Computed values

HSE06 predicts that orthorhombic BiTiO3Cl (Pnma) has a calculated direct band gap of 4.33 eV, a D_calc of 5.83 g cm⁻³ and a formation energy ΔEcp relative to the most competing phases of 154 meV/atom.

HSE06 gives rhombohedral Bi2TeS2 (R3m) a calculated direct band gap of 1.15 eV and a calculated Eg^SOC of 0.31 eV.

HSE06 gives CdZnGe2As4 (I-4) a calculated direct band gap of 0.71 eV and a calculated Eg^SOC of 0.62 eV.

HSE06 predicts that monoclinic SrLaZnRuO6 (Pc) has a calculated direct band gap of 2.79 eV.

HSE06 gives rhombohedral KLi6TaO6 (R-3m) a calculated direct band gap of 6.37 eV.

HSE06 predicts that rhombohedral CdAlSbTe (R3m) has a calculated direct band gap of 1.70 eV.

HSE06 gives monoclinic Cu2CdGeSe3S (Cm) a calculated direct band gap of 1.08 eV, a calculated Eg^SOC of 1.03 eV, a D_calc of 5.36 g cm⁻³ and a formation energy ΔEcp relative to the most competing phases of 3 meV/atom.

HSE06 predicts that cubic CsMgF3 (Pm-3m) has a calculated direct band gap of 9.09 eV.

HSE06 gives triclinic K2U3Te4O18 (P-1) a calculated direct band gap of 3.89 eV, a calculated Eg^SOC of 3.54 eV, a D_calc of 5.96 g cm⁻³ and a formation energy ΔEcp relative to the most competing phases of -4 meV/atom.

HSE06+D3 gives ottemannite Sn2S3 a calculated direct band gap of 1.11 eV, a calculated Eg^SOC of 1.05 eV, a D_calc of 4.97 g cm⁻³ and a formation energy ΔEcp relative to the most competing phases of 2 meV/atom. Experimentally, Sn2S3 (Pnma) has a band gap of 1.1 eV (single crystal, 300 K, indirect, XPS and IPES) and a density of 4.87 g/cm³ (ottemannite, synthetic).

r2SCAN gives hexagonal NaGaSiO4 (P6_3) a calculated direct band gap of 4.69 eV.

HSE06 predicts that CsCl-type SrTe (Pm-3m) has a calculated direct band gap of 1.06 eV and a calculated Eg^SOC of 1.05 eV. When SrTe (Fm-3m) is measured, the smallest direct gap is 3.6 eV (optical spectroscopy).